L21 MnRu2Si
functional: GGA-PBEsol
lattice constant a: 5.847 Å
density: 9.476 g/cm³
mean distance to the nearest neighbour: 2.532 Å
shortest distance from Si to its first shell of neighbours: 2.532 Å
longest distance from Si to its first shell of neighbours: 2.532 Å
observed: a = 5.887 Å (L21, 298 K)

gallium(II) sulfide, nanosheet
functional: GGA-PBE
theoretical band gap: 2.41 eV

CaGa2 (R-3m, rhombohedral)
functional: GGA-PBE
remark: doubtful: it includes the strain energy of another functional's geometry
formation energy: -0.32 eV per atom
observed: CaGa2 (P63/mmc): formation enthalpy -116 kJ/mol (give or take 0.05, at 298 K, by liquid-gallium solution calorimetry)

HfIn3N4 (Pm-3m, cubic)
functional: GGA-PBEsol
remark: doubtful
formation energy: -0.19 eV per atom